Mn$_5$CdSe [P4/mmm], biaxial ε$_∥$ = +1.6%, (001) plane / PET-OMat-S (machine-learned potential) / energy relative to the unstrained structure 2.842 meV atom⁻¹ / avg. in-plane stress (+ = tension) 1.685 GPa
RuNi$_3$Ge$_4$ [Pm], +3.6% uniaxial deformation along [001] / DFT (PBEsol) / computed band gap E$_g$ 0.00 eV
chromium(III) telluride [R-3], +3.6% uniaxial deformation along [0001] / r2SCAN+rVV10 (remark: doubtful) / D(E) averaged from about 0.2 eV below to about 0.2 eV above E$_F$ 0.197 states/eV per atom / spin polarization P close to the Fermi level 52.46 %
FeCo$_2$Ni$_4$Au [Pmm2], +2% biaxial (100) strain at constant perpendicular cell length / DFT (PBEsol) / D(E) averaged from about 0.2 eV below to about 0.2 eV above E$_F$ 1.062 states/eV per atom / spin polarization P close to the Fermi level -68.99 % / maximum atom-resolved spin moment 2.735 Bohr magnetons / energy relative to the unstrained structure 11.88 meV atom⁻¹ / avg. in-plane stress (+ = tension) 8.199 GPa
CuAlO2 [P3m1] / SevenNet-0 (machine-learned potential) / frequency of the lowest Γ-point optical mode (negative values denote imaginary frequencies) 39.54 cm⁻¹
SnCd$_3$O$_4$ [P3m1] / PET-OMat-S (machine-learned potential) / volume 17.4 Å³ per atom
RbBiO$_2$ [R-3m] / revPBE+D3(BJ) / volume 18.7 Å³ per atom
SrZnOsO$_4$ [I4mm] / MACE-MPA-0 (machine-learned potential) / ΔH$_f$ -1.50 eV/atom
Li$_2$Zn$_3$Te$_4$ [P-43m], biaxial ε$_∥$ = -1.6%, (111) plane / DFT (PBEsol) / volume 25.5 Å³ per atom
Ge$_2$SSe, isolated sheet, biaxial strain ε$_∥$ = +1% / DFT-LDA / computed smallest valence-to-conduction band gap at the same k-point 1.119 eV
wurtzite indium nitride / DFT (PBE) (remark: doubtful) / C$_{44}$ 46.30 GPa / Poisson's ratio (Voigt–Reuss–Hill average) 0.313 / hardness (Vickers, empirical estimate) 7.890 GPa / aggregate compressional wave velocity V$_P$ 5.357 km s⁻¹ / polycrystalline transverse sound velocity 2.795 km s⁻¹ / Debye temperature (elastic) 369.5 K [experimental value: Knoop hardness = 1140 kgf/mm², or 11.18 GPa (wurtzite), Debye temperature = 660 K (calorimetric, fit over narrow temperature range, heat capacity Debye fit); InN (P63mc): C44 = 55 GPa (film, grazing-incidence inelastic x-ray scattering)]
BeMg2S2Se [P3m1] / DFT (PBE) / ΔH$_f$ -1.11 eV/atom